Calculated properties

We ran GGA-PBEsol on HfSnGeSi<sub>3</sub>N<sub>8</sub> (Pm) and found that its calculated E<sub>g</sub> is 1.85 eV.

We ran HSE06 hybrid DFT on a freestanding sheet of ordered Zr<sub>0.5</sub>Ti<sub>0.5</sub>SnS<sub>4</sub> and found that its calculated E<sub>g</sub> is 1.04 eV.

When Li<sub>3</sub>Cl<sub>2</sub>I (100) (I4/mmm) (film 5.8 angstroms in thickness) is calculated with HSE06 hybrid DFT (remark: doubtful: the cell's symmetry or starting geometry may have kept it from a lower structure), the calculated E<sub>g</sub> is 3.49 eV.

When NbSTe (R3m) is calculated with optB88-vdW, the calculated E<sub>g</sub> is 0.00 eV.

When ordered Ga<sub>0.2</sub>Al<sub>0.8</sub>As (100) (I-4) (film 4.5 angstroms in thickness) is calculated with GGA-PBE (remark: doubtful: the gap is so narrow that the bands may be crossed or inverted), the calculated E<sub>g</sub> is 0.07 eV.

We ran revPBE on In<sub>2</sub>NAs (P3m1) and found that its calculated E<sub>g</sub> is 0.00 eV.

When zirconium(IV) oxide (100) (Pca2<sub>1</sub>) (film 10.5 angstroms in thickness) is calculated with PBE0@PBE (remark: doubtful: a label or description may not fit the structure that was computed), the calculated E<sub>g</sub> is 6.21 eV. In the lab, ZrO2 (phase not stated) shows a band gap of 5.8 eV (gate oxide).

We ran HSE03 on the (010) surface of InAlP2 (Pmc21) (13.8 Å film) and found that its calculated E<sub>g</sub> is 1.98 eV. In the lab, In0.5Al0.5P (zincblende random alloy, F-43m) shows a smallest direct gap of 2.6 eV (film, low-temperature optical absorption).

We ran HSE06 hybrid DFT on nitratine (NaNO3) (R-3c) and found that its calculated E<sub>g</sub> is 5.02 eV.

When the (10-11) surface of Ti3O2 (R-3c) (8.4 Å film) is calculated with GGA-PBE, the calculated E<sub>g</sub> is 0.00 eV.

We ran PBE+D3(BJ) on a freestanding sheet of Zn<sub>2</sub>PBr (R3m) (3 layers thick) and found that its calculated E<sub>g</sub> is 0.00 eV.

We ran HSE06@PBE on the (110) surface of schiavinatoite (BNbO<sub>4</sub>) (film 6.7 angstroms in thickness) and found that its calculated E<sub>g</sub> is 4.72 eV.

We ran HSE06 hybrid DFT on a freestanding sheet of Hg<sub>2</sub>SiO<sub>4</sub> (Fddd) (2 layers thick) and found that its calculated E<sub>g</sub> is 4.23 eV.

When the (001) surface of galena (lead monosulfide) (Fm-3m) (film 8.8 angstroms in thickness) is calculated with HSE06@PBE, the calculated E<sub>g</sub> is 1.40 eV. Experiment gives bulk PbS (Fm-3m) a band gap of 0.4 eV (298 K).

When germanium(IV) selenide (110) (I-42d) (film 10.7 angstroms in thickness) is calculated with HSE06@PBE, the calculated E<sub>g</sub> is 2.34 eV. Measurements on bulk GeSe2 (amorphous) find an optical gap of 2.24 eV (298 K, approximate).

We ran r2SCAN meta-GGA on In<sub>3</sub>AsP<sub>2</sub> (Cc) and found that its calculated E<sub>g</sub> is 0.70 eV.